When CdHgC4N4S4 (I-4) (uniaxial strain ε = -1.5% along [100]) is calculated with HSE06, the calculated minimum direct energy gap is 3.737 eV. Experiment gives unstrained CdHgC4N4S4 (I-4) a band gap of 3.27 eV.
We ran r2SCAN on RbCsTeF6 (P3) and found that its frequency of the lowest Γ-point optical mode (negative values denote imaginary frequencies) is 42.98 cm^-1.
We ran PBEsol on SnHgBa (P-6m2) and found that its formation energy from the elements is -0.6 eV atom⁻¹.
When Al2B2P3As (P3m1) is calculated with BEEF-vdW (remark: without LO-TO splitting), the maximum zone-center phonon frequency (no LO-TO splitting) is 712 cm^-1.
When 1T-Sc2CCl2 is calculated with r2SCAN+D3(BJ), the crystal density is 3.195 g/cm^3, the avg. NN distance rNN is 2.428 angstrom, the lattice constant a is 3.424 angstrom, the cell parameter along the c axis is 8.850 angstrom and the average nearest-neighbor distance at the 3-coordinate Cl site is 2.581 angstrom. Measurements on it find a = 3.399, c = 8.858 Å (1T).
We ran r2SCAN on InAg2Ta (P4mm) and found that its average volume per atom is 18 Å³ per atom.
When Al4PAs2Sb (I-42m) is calculated with r2SCAN, the average volume per atom is 24 Å³ per atom.
When zincblende aluminium nitride (-1% equibiaxial strain in (001)) is calculated with optB88-vdW, the calculated minimum direct energy gap is 4.315 eV. Experiment gives AlN (F-43m) a smallest direct gap of 5.93 eV (film, spectroscopic ellipsometry).
When ordered PbS0.5Se0.5 (I-42d) is calculated with PBEsol (remark: doubtful), the me* is 0.46 mₑ.
We ran r2SCAN on Mg2Hg2SeS3 (Pm) and found that its me* is 0.18 mₑ.
When Mn4HgSTe4 (R3m) is calculated with PBEsol (remark: not the ground state), the N(E) within ~0.2 eV of EF is 0.495 states/eV per atom, the degree of spin polarisation around EF is -55.85 % and the maximum spin magnetic moment on a single atom is 4.392 μ_B.
We ran r2SCAN on NbTl2FrSe3S (Cm) and found that its directionally averaged hole effective mass (harmonic mean) is 0.667 mₑ, its ω_max(Γ) of the simulation cell is 428.1 cm^-1 and its energy of mixing ΔE_mix (reference states: FrTl2NbS4 and FrTl2NbSe4, both in space group I-42m) is -3.636 meV/atom.
We ran HSE06+D3 on Sr2SCl2 (P-3m1) and found that its calculated minimum direct energy gap is 5.235 eV.
When HgB2C8P8 (P-3m1) is calculated with r2SCANh, the calculated electronic band gap is 1.1 eV.
When 4Hb-tantalum disulphide (-1% equibiaxial strain in (0001)) is calculated with rVV10, the average volume per atom is 19 Å³ per atom. Experiment gives unstrained TaS2 (Fmm2) a volume of 35.06 Å³/atom (diffraction).
When GaSc2N3 (Immm) (+2.4% equibiaxial strain in (001)) is calculated with r2SCAN, the lattice constant a is 3.201 angstrom, the b-axis length is 4.600 angstrom, the cell parameter along the c axis is 9.183 angstrom, the crystal density is 4.954 g/cm^3, the avg. NN distance rNN is 2.195 angstrom and the minimum distance from Ga to its nearest neighbors is 2.179 angstrom.
We ran r2SCAN on Zn2K3RbAs2H2 (Pm) (uniaxial strain ε = -3.6% along [001]) and found that its E_strain is 2.444 meV/atom and its tension-positive uniaxial stress is -0.812 GPa.
When ZnRh2Nb (I4/mmm) is calculated with HSE06 (remark: doubtful: it includes the strain energy of another functional's geometry), the formation energy from the elements is -0.7 eV atom⁻¹.
We ran PBEsol on SnNi4La (Cmmm) and found that its Debye temperature from elastic wave velocities is 337.0 K.
When CdCu2GeSeTe3 (Cm) is calculated with optB86b-vdW (remark: doubtful: it includes the strain energy of another functional's geometry), the formation energy from the elements is -0.2 eV atom⁻¹.
When aluminium (Fm-3m) (uniaxial strain ε = -3.6% along [111]) is calculated with OFR2 (remark: doubtful: the k-mesh, or the interpolation on it, may be too coarse), the average volume per atom is 16 Å³ per atom. In the lab, unstrained Al (Fm-3m) shows a volume of 16.41 Å³/atom (diffraction).
We ran PET-OMAD-S (machine-learned potential) on V2WSi6 (C222) and found that its Hill shear modulus is 140.5 GPa, its E_Hill is 338.1 GPa, its polycrystalline Poisson's ratio ν (Hill average) is 0.203, its polycrystalline longitudinal sound velocity is 7.576 km/s, its transverse acoustic velocity vT in polycrystalline form is 4.623 km/s and its Debye temperature from elastic wave velocities is 650.7 K.
We ran PBEsol on SnIn (P4/mmm) (uniaxial strain ε = -2% along [100]) (remark: doubtful: the k-mesh, or the interpolation on it, may be too coarse) and found that its E_strain is 2.786 meV/atom and its tension-positive uniaxial stress is -1.773 GPa.
We ran r2SCAN on AgAlSe2O8 (C2/m) and found that its formation energy from the elements is -1.2 eV atom⁻¹.